Computed values

PBEsol gives hexagonal Ta2VN3 in P-62m a lattice constant a of 5.084 Å, a lattice constant c of 2.866 Å, a density of 11.78 g/cm³ and a mean distance to the nearest neighbour of 1.993 Å.
LDA predicts that orthorhombic EuZnSiSe4 in Ama2 ((010)-plane biaxial strain: +1%) has a lattice constant a of 10.53 Å, a lattice constant b of 6.072 Å, a lattice constant c of 10.48 Å, a density of 5.560 g/cm³, a mean distance to the nearest neighbour of 2.423 Å and a shortest distance from Si to its first shell of neighbours of 2.291 Å.
PBEsol predicts that tetragonal TiVFe2 in P4/mmm has a lattice constant a of 2.865 Å, a lattice constant c of 5.791 Å, a density of 7.356 g/cm³, a mean distance to the nearest neighbour of 2.473 Å, a shortest distance from Fe to its first shell of neighbours of 2.456 Å and a longest distance from Fe to its first shell of neighbours of 3.012 Å.
PBEsol predicts that rhombohedral CdZnTeSe in R3m has a lattice constant a of 4.300 Å, a lattice constant c of 21.03 Å, a density of 5.688 g/cm³, a mean distance to the nearest neighbour of 2.537 Å, a shortest distance from Te to its first shell of neighbours of 2.630 Å and a longest distance from Te to its first shell of neighbours of 2.803 Å.
PBE gives trigonal AuCuSn2 in P-3m1 a lattice constant a of 4.310 Å, a lattice constant c of 5.335 Å, a density of 9.635 g/cm³, a mean distance to the nearest neighbour of 2.719 Å, a shortest distance from Cu to its first shell of neighbours of 2.668 Å and a longest distance from Cu to its first shell of neighbours of 2.770 Å. In experiments on it, a = 4.26, c = 5.269 Å (single crystal, X-ray diffraction).
r²SCAN predicts that monoclinic Ag2Cu3InSn2 in Pm ((100)-plane biaxial strain: +1%) has a lattice constant a of 5.309 Å, a lattice constant b of 4.234 Å, a lattice constant c of 6.529 Å, a density of 8.663 g/cm³, a mean distance to the nearest neighbour of 2.651 Å and a shortest distance from Cu to its first shell of neighbours of 2.507 Å.
r²SCAN gives monoclinic YAl3O6 in C2/m ((001)-plane biaxial strain: -2.4%) a lattice constant a of 10.42 Å, a lattice constant b of 3.177 Å, a lattice constant c of 6.929 Å, a density of 4.015 g/cm³, a mean distance to the nearest neighbour of 1.812 Å and a shortest distance from Y to its first shell of neighbours of 2.206 Å.
PBE gives tetragonal GePb3 in P-4m2 a lattice constant a of 4.740 Å, a density of 7.476 g/cm³ and a mean distance to the nearest neighbour of 2.881 Å.
PBE+D3(BJ) predicts that tetragonal Bi2Te in P4/nmm (at a pressure of 0.5 GPa) has a lattice constant a of 3.893 Å, a lattice constant c of 11.74 Å, a density of 10.18 g/cm³, a mean distance to the nearest neighbour of 3.225 Å, a shortest distance from Te to its first shell of neighbours of 3.186 Å and a longest distance from Te to its first shell of neighbours of 3.186 Å.
PBE gives Sr7CaTi8O24 in Pm-3m a lattice constant a of 7.869 Å, a density of 4.841 g/cm³, a mean distance to the nearest neighbour of 2.128 Å, a shortest distance from Sr to its first shell of neighbours of 2.773 Å and a longest distance from Sr to its first shell of neighbours of 2.803 Å.
r²SCAN gives rhombohedral TaTi4C5 in R-3m (+3% [0001] uniaxial strain) a lattice constant a of 3.072 Å, a lattice constant c of 38.85 Å, a density of 6.785 g/cm³, a mean distance to the nearest neighbour of 2.189 Å, a shortest distance from Ti to its first shell of neighbours of 2.173 Å and a longest distance from Ti to its first shell of neighbours of 2.212 Å.
PBEsol gives rhombohedral Ta3WC4 in R-3m (at a pressure of 20 GPa) a lattice constant a of 3.071 Å, a lattice constant c of 30.05 Å, a density of 15.73 g/cm³, a mean distance to the nearest neighbour of 2.164 Å, a shortest distance from C to its first shell of neighbours of 2.149 Å and a longest distance from C to its first shell of neighbours of 2.181 Å.
PBE predicts that a nanosheet of molybdenum ditelluride (MoTe2) has a lattice constant a of 3.441 Å, a lattice constant b of 6.373 Å, a mean distance to the nearest neighbour of 2.740 Å and a height between the outermost atoms of 4.125 Å.
r²SCAN gives tetragonal Cr2ZrCN2 in I4mm ((001)-plane biaxial strain: -2.4%) a lattice constant a of 3.023 Å, a lattice constant c of 13.18 Å, a density of 6.487 g/cm³, a mean distance to the nearest neighbour of 2.069 Å, a shortest distance from Cr to its first shell of neighbours of 1.986 Å and a longest distance from Cr to its first shell of neighbours of 2.230 Å.
r²SCAN gives monoclinic Ba2Sb2O5 in P2_1/c ((001)-plane biaxial strain: -1%) a lattice constant a of 7.138 Å, a lattice constant b of 7.500 Å, a lattice constant c of 5.962 Å, a density of 6.258 g/cm³, a mean distance to the nearest neighbour of 2.116 Å and a shortest distance from Sb to its first shell of neighbours of 1.949 Å.
PBE predicts that SnSi5C3Ge3 in P3m1 (-0.5% uniaxial strain along [0001]) has a lattice constant a of 3.587 Å, a lattice constant c of 17.94 Å, a density of 4.260 g/cm³, a mean distance to the nearest neighbour of 2.079 Å, a shortest distance from C to its first shell of neighbours of 1.888 Å and a longest distance from C to its first shell of neighbours of 2.139 Å.
PBE+D3(BJ) gives Ga8Se7S in Cm a lattice constant a of 32.28 Å, a lattice constant b of 3.751 Å, a lattice constant c of 6.493 Å, a density of 4.926 g/cm³, a mean distance to the nearest neighbour of 2.441 Å and a β of the conventional cell of 101.6 °.
r²SCAN gives In2GaAlP4 in R3m a lattice constant a of 4.017 Å, a lattice constant c of 39.47 Å, a density of 4.067 g/cm³, a mean distance to the nearest neighbour of 2.422 Å, a shortest distance from Al to its first shell of neighbours of 2.367 Å and a longest distance from Al to its first shell of neighbours of 2.426 Å.
PBEsol gives MnZn4 in Im-3m (remark: not the ground state) a lattice constant a of 5.646 Å, a density of 5.840 g/cm³, a mean distance to the nearest neighbour of 2.445 Å, a shortest distance from Zn to its first shell of neighbours of 2.445 Å and a longest distance from Zn to its first shell of neighbours of 2.445 Å.
PBE predicts that δ′-dititanium nitride in I4_1/amd ((001)-plane biaxial strain: -1.6%) has a lattice constant a of 4.082 Å, a lattice constant c of 8.956 Å, a density of 4.884 g/cm³, a mean distance to the nearest neighbour of 2.049 Å, a shortest distance from N to its first shell of neighbours of 2.049 Å and a longest distance from N to its first shell of neighbours of 2.064 Å. In the lab, unstrained Ti2N (I41/amd) shows a = 4.149, c = 8.786 Å (powder neutron diffraction). In the lab, unstrained Ti2N (P42/mnm) shows a density of 4.91 g/cm³ (X-ray density).
PBEsol gives hexagonal Cu4MgPb in P-6m2 (at a pressure of 10 GPa) a lattice constant a of 4.308 Å, a lattice constant c of 5.159 Å, a density of 9.725 g/cm³ and a mean distance to the nearest neighbour of 2.472 Å.
rev-vdW-DF2 predicts that monoclinic Sn2BiSb3Te8 in Cm has a lattice constant a of 27.80 Å, a lattice constant b of 4.387 Å, a lattice constant c of 7.607 Å, a density of 6.587 g/cm³, a mean distance to the nearest neighbour of 3.082 Å and a β of the conventional cell of 95.32 °.
PBE+D3(BJ) gives WMoS3Se in P3m1 (+0.8% biaxial strain in the (0001) plane) a lattice constant a of 3.208 Å, a lattice constant c of 24.44 Å, a density of 6.935 g/cm³, a mean distance to the nearest neighbour of 2.431 Å, a shortest distance from W to its first shell of neighbours of 2.411 Å and a longest distance from W to its first shell of neighbours of 2.531 Å.
LDA gives monoclinic Ni3Sn2Sb2 in Cm a lattice constant a of 12.04 Å, a lattice constant b of 3.991 Å, a lattice constant c of 5.206 Å, a density of 8.977 g/cm³, a mean distance to the nearest neighbour of 2.545 Å and a β of the conventional cell of 103.6 °.
PBE gives tetragonal LuCo9Ge2 in I4_1/amd a lattice constant a of 9.715 Å and a lattice constant c of 6.382 Å.
PBEsol predicts that In3AlO6 in R3 has a lattice constant a of 5.332 Å, a lattice constant c of 14.06 Å, a density of 6.724 g/cm³, a mean distance to the nearest neighbour of 1.996 Å, a shortest distance from O to its first shell of neighbours of 1.918 Å and a longest distance from O to its first shell of neighbours of 2.273 Å.
PBEsol gives rhombohedral Co2PtNi2 in R3m a lattice constant a of 2.563 Å, a lattice constant c of 30.65 Å, a density of 12.30 g/cm³, a mean distance to the nearest neighbour of 2.458 Å, a shortest distance from Pt to its first shell of neighbours of 2.563 Å and a longest distance from Pt to its first shell of neighbours of 2.656 Å.
PBEsol predicts that tetragonal Fe9PtNi2 in P4/mmm (at a pressure of 5 GPa) has a lattice constant a of 3.737 Å, a lattice constant c of 9.613 Å, a density of 10.08 g/cm³, a mean distance to the nearest neighbour of 2.438 Å, a shortest distance from Fe to its first shell of neighbours of 2.410 Å and a longest distance from Fe to its first shell of neighbours of 3.281 Å.
r²SCAN gives trigonal ordered Sn0.4375Ge0.125Si0.4375 in P3m1 (at a pressure of 2 GPa) a lattice constant a of 4.146 Å, a lattice constant c of 27.59 Å, a density of 4.740 g/cm³, a mean distance to the nearest neighbour of 2.506 Å, a shortest distance from Si to its first shell of neighbours of 2.327 Å and a longest distance from Si to its first shell of neighbours of 2.602 Å.
PBEsol predicts that Ga2AlAs3 in Imm2 (-2% biaxial strain in the (001) plane) has a lattice constant a of 3.933 Å, a lattice constant b of 11.79 Å, a lattice constant c of 5.766 Å, a density of 4.860 g/cm³, a mean distance to the nearest neighbour of 2.435 Å and a shortest distance from Al to its first shell of neighbours of 2.439 Å.
PBEsol gives Ge3Si3N8 in C2 (-3% biaxial strain in the (001) plane) a lattice constant a of 9.084 Å, a lattice constant b of 6.439 Å, a lattice constant c of 6.531 Å, a density of 4.922 g/cm³, a mean distance to the nearest neighbour of 1.741 Å and a shortest distance from Si to its first shell of neighbours of 1.714 Å.
PBEsol predicts that wurtzite gallium antimonide (-1% [11-20] uniaxial strain) has a lattice constant a of 4.307 Å, a lattice constant c of 7.110 Å, a density of 5.604 g/cm³, a mean distance to the nearest neighbour of 2.635 Å, a shortest distance from Ga to its first shell of neighbours of 2.635 Å and a longest distance from Ga to its first shell of neighbours of 2.654 Å. As measured, unstrained GaSb (F-43m) has a density of 5.6137 g/cm³ (single crystal, 298 K).